According to vdW-DF-cx, a neutral O interstitial in Sc3AlN4 (Pm-3m) (32-atom cell) (remark: doubtful: the moment doesn't fit the electron count, so bands are partly filled on this k-mesh) has a calculated max. energy gap near EF of 0.372 eV and a calculated highest occupied to lowest unoccupied eigenvalue gap of 0.000 eV.
According to DFT-PBEsol, a (100) slab of cassiterite (SnO2) (4.8 Å thick) has an ionization potential of 8.1 eV. Measurements on SnO2 (P42/mnm) find an ionisation energy of 8.6 eV.
At the DFT-PBEsol level, a (001)-oriented film of NiSi (t ≈ 11 Å, outermost Ni atoms replaced with Pt) shows an electronic density of states near the Fermi level (within about 0.2 eV) of 0.331 states/eV per atom.
At the HSE06@PBE level, CdZnSe2(11-20) surface (R3m) (8.4 Å thick) shows a calculated energy gap of 2.3 eV. Experiment gives bulk CdZnSe2 (alloy, F-43m) a band gap of 2.1 eV (experimental value quoted from Adachi's 2009 compilation).